First-principles data

EAM (force field) gives Ag7Pd2 in I4/mmm, no. 139 a mean atomic volume of 16.5 Å3/atom. GGA-PBEsol gives La4Cd4SiGe3 in C2, no. 5 a bulk modulus K of 71 GPa. GLLB-SC gives BiS2 in C2/m, no. 12 a calculated smallest direct gap of 2.507 eV. mBEEF gives Mg2Be2ZnTe5 in R3m, no. 160 (P = 2 GPa) a N(E) within ~0.2 eV of EF of 0.223 states/eV per atom. r²SCAN predicts that MgMnSe2 in P4/mmm, no. 123 (P = 5 GPa) (remark: not the ground state) has a net magnetic moment μ of 1.25 μB per atom. SCAN gives LaZrAs2 in R-3m, no. 166 a N(E) within ~0.2 eV of EF of 0.429 states/eV per atom and an avg. Fermi velocity vF of 5.685 10⁵ m/s. HSE06@PBE predicts that YTaO4 in P2_1, no. 4 has a calculated smallest direct gap of 5.236 eV. As measured, YTaO4 (C2/c) has a band gap of 5.0 eV (transmittance). HSE gives tetragonal Zn2TiO4 (biaxially strained by -1.5% in the (001) plane) a calculated smallest direct gap of 4.142 eV, a strain energy of 3.445 meV atom⁻¹ and an average in-plane stress (tensile positive) of -3.213 GPa. Experimentally, unstrained Zn2TiO4 (cubic inverse spinel, Fd-3m) has an optical gap of 3.56 eV (direct Tauc plot, phase assigned within multiphase powder, diffuse reflectance Tauc plot). MS-PBEl gives SrCa4MgSe6 in C2/m, no. 12 (remark: doubtful: it includes the strain energy of another functional's geometry) a ΔHf of -1.92 eV/atom. HSE gives chalcopyrite AgGaS2 in I-42d, no. 122 a calculated VBM–CBM gap of 2.27 eV. Experiment gives it a band gap of 2.62 eV (298 K). r²SCAN predicts that cubic perovskite CsCdF3 in Pm-3m has a CBM effective mass of 0.42 m0. rVV10 gives C6H10Cl4N4Pt in P-1, no. 2 (P = 1.5 GPa) a CBM effective mass of 2.48 m0. r²SCAN predicts that chalcopyrite CuGaS2 in I-42d, no. 122 has a mean atomic volume of 18.6 Å3/atom. Experiment gives it a volume of 18.75 Å³/atom (diffraction). DFT-LDA gives V3CAs in Cmcm, no. 63 a N(E) within ~0.2 eV of EF of 0.858 states/eV per atom. HSE predicts that NbAg2 in P6/mmm, no. 191 has a mean atomic volume of 17.1 Å3/atom. GGA-PBEsol gives CoAuInSb in Pm, no. 6 (ordered Pm structure with 50% unlike-atom pairs) a mean atomic volume of 19.4 Å3/atom. SevenNet-l3i5 (machine-learned potential) gives V6NiSn in Pm-3, no. 200 an arithmetic mean of the Voigt and Reuss shear moduli of 34.74 GPa, a VRH Young's modulus of 96.94 GPa, an elastic stiffness c11 of 185.4 GPa, an elastic stiffness c12 of 138.7 GPa, an elastic stiffness c44 of 45.30 GPa and a polycrystalline Poisson's ratio ν (Hill average) of 0.395. HSE predicts that Hf2Zr2Al3 in P6/mmm, no. 191 (biaxially strained by -1% in the (0001) plane) has a N(E) within ~0.2 eV of EF of 0.310 states/eV per atom, a strain energy of 3.374 meV atom⁻¹ and an average in-plane stress (tensile positive) of -2.812 GPa. r²SCAN predicts that Cu4CdAl in C2/m, no. 12 (at the lattice parameters of Cu4ZnAl) (remark: doubtful: it relaxed to a cell whose proportions differ from the given one's by over 8%) has a N(E) within ~0.2 eV of EF of 0.242 states/eV per atom. BEEF-vdW predicts that CoCuIn in I4mm (at 4 GPa) has a N(E) within ~0.2 eV of EF of 0.673 states/eV per atom and an avg. Fermi velocity vF of 3.035 10⁵ m/s. WC gives Co2Pt7 in Fmmm a calculated VBM–CBM gap of 0.00 eV. AM05 predicts that Mg3IrO6 in R-3, no. 148 (biaxially strained by +2% in the (0001) plane) has a mean atomic volume of 11.1 Å3/atom. GGA-PBEsol predicts that MgTi4Co5 in P4/mmm, no. 123 has a ΔHf of -0.36 eV/atom. GGA-PBEsol gives Zr4CuIn3 in P4/mmm a bulk modulus K of 109 GPa. r²SCAN predicts that CeTeF in P4/nmm, no. 129 has a N(E) within ~0.2 eV of EF of 1.733 states/eV per atom, a near-EF spin polarization of 99.95 % and a maximum local spin moment of 0.987 Bohr magnetons. GGA-PBEsol gives Ti2CN in C2/m, no. 12 a mean atomic volume of 9.6 Å3/atom. MS0 gives MgZrPt in P-62m, no. 189 a ΔHf of -0.83 eV/atom. vdW-DF-C09 predicts that C5H5NO3S in P2_1/c, no. 14 (P = 6 GPa) has a calculated VBM–CBM gap of 2.66 eV. GGA-PBEsol predicts that Hf5Ta in P-62m, no. 189 has a mean atomic volume of 20.9 Å3/atom. PET-OMat-S (machine-learned potential) gives Cu2ZnSnS2Se2 in P1 (P1 order with 50% unlike pairs) a transverse elastic wave velocity in the polycrystal of 2.253 km s⁻¹ and a Debye temperature ΘD from the average sound velocity of 267.7 K. DFT-LDA gives NpAu2Si2 in I4/mmm, no. 139 a ΔHf of -0.15 eV/atom. HSE gives MgTaRuPt in F-43m, no. 216 a mean atomic volume of 15.5 Å3/atom.